| Formula | Symmetry | Case | measured | Theory | Remark | Result |
|---|---|---|---|---|---|---|
| Cd6S5Te | P3m1 | -2.25% biaxial strain in the (0001) plane | - | DFT-PBEsol | - | lattice parameter along the a axis 4.099 Å; unit cell dimension c 21.08 Å; ρ 5.210 g/cm³; average nearest-neighbor distance 2.531 Å; shortest Cd nearest-neighbour distance 2.486 Å; longest Cd bond length in the first coordination shell 2.797 Å |
| LaSO | Cmce | -0.75% uniaxial strain along [100] | unstrained LaSO (Cmce): band gap = 2.56 eV (powder, diffuse reflectance) | r²SCAN0 | - | calculated electronic band gap 3.43 eV |
| Al4P3As | Amm2 | on the lattice of Ga4P3As | - | DFT-PBEsol | - | B0 88 GPa |
| rhombohedral GaIn3S6 | R3 | (0001) in-plane biaxial strain of +3%, no out-of-plane cell relaxation | - | revTPSS | - | calculated electronic band gap 0.15 eV |
| monoclinic FeMnNi2 | C2/m | +1% uniaxial strain parallel to [100] | - | DFT-PBE | not the ground state | volume 11.3 Å3/atom |
| tetragonal Nb2O6Sr | P4/mmm | - | - | MACE-MPA-0 (machine-learned potential) | without LO-TO splitting | highest Γ-point phonon frequency 854 cm^-1 |
| HfNb2Se8Zr | - | free-standing 2D crystal, using the HfZrTi2Se8 cell parameters | - | DFT-PBEsol | - | density of states within about 0.2 eV of the Fermi energy 0.437 states/eV per atom |
| monoclinic Ge2Sb2SeTe4 | Cm | under biaxial strain of -1.5% in the (010) plane | Ge2Sb2SeTe4 (alloy, R-3m): band gap = 0.59 eV (film, FTIR reflectance and ellipsometry) | LAK | - | calculated electronic band gap 0.00 eV |
| K3SbTe4 | I-43m | - | - | DFT-PBE | - | volume 39.9 Å3/atom |
| fluorite-type F2Pb | - | under biaxial strain of +3% in the (111) plane | unstrained F2Pb (cubic, Fm-3m): refractive index = 1.7649 (single crystal, at 600 nm); unstrained F2Pb (fluorite, Fm-3m): electronic permittivity = 2.9 (approximate value) | BLYP | - | wavenumber of the lowest-lying optical phonon at the Brillouin zone centre (negative if imaginary) 60.01 cm^-1; ⟨ε∞⟩ 3.140; direction-averaged n(0) 1.772; ne − no 0.010 |
| rock-salt NbC | Fm-3m | - | - | DFT-PBE | - | density of states within about 0.2 eV of the Fermi energy 0.361 states/eV per atom; mean Fermi velocity ⟨vF⟩ 8.177 10⁵ m/s |
| rhombohedral HfO6SnZn2 | R3 | (10-10) in-plane biaxial strain of +1.6%, no out-of-plane cell relaxation | - | DFT-PBE | doubtful | hole eff. mass (directional harmonic avg.) 3.228 m0 |
| tetragonal HfO8Si2Zr | I-4m2 | +2.4% uniaxial strain parallel to [100] | - | DFT-PBE | - | εs 13.4 |
| trigonal GeO8Si2Sn | P3 | under biaxial strain of +0.8% in the (0001) plane | - | DFT-r2SCAN | - | hole eff. mass (directional harmonic avg.) 2.594 m0; energy difference ΔE with respect to the unstrained lattice 0.137 meV atom⁻¹; mean in-plane stress σ∥ (positive = tensile) 0.472 GPa |
| trigonal Al2Ga3N6Sc | P31m | under biaxial strain of +1% in the (0001) plane | - | GW (G0W0 from PBE) | - | calculated direct band gap 3.701 eV |
| cubic Co2CuS4 | Fd-3m | pressure: 10 GPa | - | DFT-PBEsol | - | wavenumber of the lowest-lying optical phonon at the Brillouin zone centre (negative if imaginary) 139.2 cm^-1 |